{"formula": "Na2PdH4", "sg": "I4/mmm, no. 139", "case": "neutral interstitial O, 28-atom cell, μi = μi(pure element)", "xc": "r²SCAN", "formation energy [eV]": -2.61}
{"formula": "SrSn2Te3", "sg": "C2/m", "case": "S substituting for Te (site 1 of 2), 1 in 15", "xc": "HISS", "remark": "doubtful: the cells may differ in a second way, such as a distortion that only some of them made, so their differences needn't come from the stated change", "theoretical widest gap near the Fermi level [eV]": 1.577, "theoretical gap between filled and empty levels [eV]": 1.577}
{"formula": "(110) Hf2MnRh surface", "sg": "P4/mmm, no. 123", "case": "6.7 Å slab", "xc": "r²SCAN", "remark": "doubtful", "work function [eV]": 4.09}
{"formula": "Ta3Mo13", "sg": "Amm2, no. 38", "case": "Sc incorporated on the Ta sublattice (site 1 of 2), 1 out of 6", "xc": "HSE", "remark": "doubtful", "substitution energy [eV]": 1.24}
{"formula": "Ru4Ir5Co3", "sg": "P3m1, no. 156", "xc": "r²SCAN", "density of states within about 0.4 eV of the Fermi level [states/eV per atom]": 0.963, "spin polarisation near the Fermi level [%]": -0.64, "largest spin moment on one atom [μB]": 1.882}
{"formula": "Zr4O", "sg": "R-3", "case": "neutral O vacancy (site 1 of 2), 30-atom cell, Zr-rich", "xc": "HSE", "remark": "doubtful: it includes the strain energy of another functional's geometry", "formation energy [eV]": -0.15}
{"formula": "CsO4Br", "sg": "I41/amd", "case": "(001) surface, 7.4 Å film", "xc": "HSE", "mean distance to the nearest neighbour [Å]": 1.877, "distance between the film's outermost nuclei [Å]": 5.516, "shortest distance between two atoms [Å]": 1.608}
{"formula": "Nb2RhAl3", "sg": "P63/mmc, no. 194", "case": "neutral Nb-on-Al antisite defect, simulation box of 36 atoms", "xc": "r²SCAN", "mean outward shift of the defect site's first shell of neighbours [Å]": 0.021, "largest shift of a host atom [Å]": 0.074}
{"formula": "IrAl3", "sg": "P63/mmc", "case": "As substituting for Ir, 12.5% As", "xc": "r²SCAN", "density of states within about 0.4 eV of the Fermi level [states/eV per atom]": 0.203}
{"formula": "(11-20) KGdS2 surface", "sg": "R-3m, no. 166", "case": "6.1 Å slab", "xc": "HSE", "theoretical band gap [eV]": 2.50, "measured": "KGdS2 (R-3m): optical gap = 3.76 eV (at room temperature, from photoluminescence excitation spectra, on an Eu-doped single crystal)"}
{"formula": "LaAu2GaSi", "sg": "P4/nmm", "case": "(100) surface, 10.8 Å film", "xc": "r²SCAN", "surface energy [J/m²]": 1.18}
{"formula": "MgCd2ZnTe4", "sg": "Cm, no. 8", "xc": "HSE", "hole mass (harmonic mean over directions) [m_e]": 0.302}